DFT results

PrAs [Fm-3m] by BEEF-vdW => volume 29 Å³ per atom [observed: volume 26.96 Å³/atom (diffraction)]
trigonal ZnMn₂As₂ [P3̄m1, #164] by PBE+U => lattice constant a 4.233 Å, lattice constant c 6.583 Å [observed: a = 4.099, c = 6.572 Å (diffraction)]